PBE0 run on MnBr2 (space group P-3m1) finished: lattice constant a = 3.887 Å, lattice constant c = 7.188 Å; vs lab value: a = 3.869 Å (CdI2 type)
r2SCANh run on calcite-type NiCO3 finished: calculated band gap = 4.7 eV
B3LYP run on 1T-PdTe2 finished: lattice constant a = 4.103 Å, lattice constant c = 5.747 Å; vs lab value: a = 4.04, c = 5.11 Å (hexagonal)
r²SCAN run on diopside (CaMgSi2O6) (space group C2/c) finished: cohesive energy = 6.20 eV per atom
B3LYP run on perovskite MgNaF3 (space group Pnma, orthorhombic) finished: lattice constant a = 5.528 Å, lattice constant b = 7.700 Å, lattice constant c = 5.370 Å; vs lab value: a = 5.484, b = 7.651, c = 5.345 Å (200 K, diffraction, on the paper's own axes)
SCAN run on perovskite SnBaO3 finished: lattice constant a = 4.128 Å; vs lab value: a = 4.117 Å (cubic)
r2SCAN-L run on rock-salt ThN finished: lattice constant a = 5.174 Å; vs lab value: a = 5.167 Å (X-ray diffraction)
PBE+U run on spinel Cr2CdO4 finished: lattice constant a = 8.718 Å; vs lab value: a = 8.567 Å (spinel)